Formula & Symmetry & Case & Method & Remark & Result & lab value \\
\hline
Ba3HfTi2O9 & Amm2 & +1% uniaxial strain along [001] & rSCAN & doubtful & hole effective mass (harmonic mean over directions) 1.612 m₀ & - \\
trigonal Ge$_2$VBiS$_5$ & P3m1 & at a pressure of 3 GPa & rVV10 & - & atomic volume 20.6 Å³/atom & - \\
Cs3Sb & P63/mmc & on the lattice of Cs3As & DFT-PBEsol & - & calculated E$_g$ 0.00 eV & unstrained Cs3Sb (alloy, Fd-3m): band gap 1.6 eV (300 K) \\
rhombohedral Ga$_4$Se$_3$S & R3m & (0001) plane strained biaxially by +1.6% & DFT (r2SCAN) & - & calculated lowest direct band-gap energy E$_{dir}$ 1.011 eV & - \\
CaMn2Te3 & P-3m1 & - & DFT-PBEsol & not the ground state & mean density of states in a window of roughly ±0.2 eV centred on E$_F$ 0.442 states/eV per atom; spin polarization around the Fermi energy 17.46 %; maximum local spin moment 4.056 μB & - \\
monoclinic Pt$_2$Pd$_2$Si$_3$Ge & Pm & - & DFT (LDA) & - & mean density of states in a window of roughly ±0.2 eV centred on E$_F$ 0.279 states/eV per atom & - \\
hexagonal Sc$_2$GaAlO$_6$ & P$\bar{6}$m2 & (11$\bar{2}$0) plane strained biaxially by -1.2% & DFT-PBEsol & - & E$_{strain}$ 3.182 meV/atom; ⟨σ$_∥$⟩ (tension positive) -3.712 GPa & - \\
W3VS8 & P-6m2 & - & DFT-PBEsol & - & mean density of states in a window of roughly ±0.4 eV centred on E$_F$ 0.191 states/eV per atom; spin polarization around the Fermi energy -9.87 %; maximum local spin moment 0.374 μB & - \\
monoclinic Mg$_5$Zn & P2/m & - & DFT-PBEsol & - & calculated E$_g$ 0.00 eV & - \\
tetragonal NaZnP & P4/nmm & - & DFT-PBEsol & - & ΔE$_f$ -0.41 eV per atom & - \\
Pb8SeTe7 & C2/m & - & PET-MAD-S 1.6 (machine-learned potential) & without LO-TO splitting & top zone-centre optical mode 124 cm⁻¹ & - \\
rhombohedral Ca$_3$LaTa$_3$O$_{12}$ & R3m & - & AM05 & - & hole effective mass (harmonic mean over directions) 1.330 m₀ & - \\
MoSTe & - & two-dimensional (2D) nanosheet, uniaxially strained by +2% along a shortest lattice vector & PBEsol+D3(BJ) & doubtful & electron affinity χ 4.78 eV & - \\
tetragonal HfZrC$_2$ & P4/mmm & - & revTPSS & doubtful: it includes the strain energy of another functional's geometry & ΔE$_f$ -1.08 eV per atom & - \\
hexagonal Y$_5$AlAs$_6$ & P$\bar{6}$m2 & - & DFT-PBEsol & - & atomic volume 28.3 Å³/atom & - \\
orthorhombic GdIrRh$_2$Ge$_2$ & Imma & - & PBE+U & - & atomic volume 17.3 Å³/atom & - \\
hexagonal Na$_2$Mn$_3$RuO$_8$ & P6$_3$mc & - & PBE+U & - & atomic volume 11.8 Å³/atom & - \\
platinum & - & - & DFT-PBE & - & K$_0$ 253 GPa & bulk modulus 282.7 GPa (fcc, 300 K) \\
orthorhombic HfVSi$_4$ & Amm2 & at a pressure of 20 GPa & DFT-PBE & - & cell length a 3.519 Å; lattice parameter b 3.455 Å; unit-cell edge length c 12.97 Å; theoretical density 7.198 g/cc; mean NN distance 2.451 Å; shortest V–neighbor distance in the first coordination shell 2.495 Å & - \\
tetragonal Sn$_3$Si & P$\bar{4}$m2 & (100) plane strained biaxially by -3% & DFT (LDA) & - & atomic volume 28.7 Å³/atom & - \\
Na2MnZnBi2 & P-4m2 & - & SevenNet-0 (machine-learned potential) & - & atomic volume 26.5 Å³/atom & - \\
zinc-blende germanium carbide & F$\bar{4}$3m & - & PBE+D3(BJ) & without LO-TO splitting & top zone-centre optical mode 659 cm⁻¹ & - \\
rhombohedral In$_2$NSb & R3m & - & WC & - & mean density of states in a window of roughly ±0.2 eV centred on E$_F$ 0.361 states/eV per atom & - \\
KV2InF10 & Pmma & - & PBE+U & - & ΔE$_f$ -3.08 eV per atom & - \\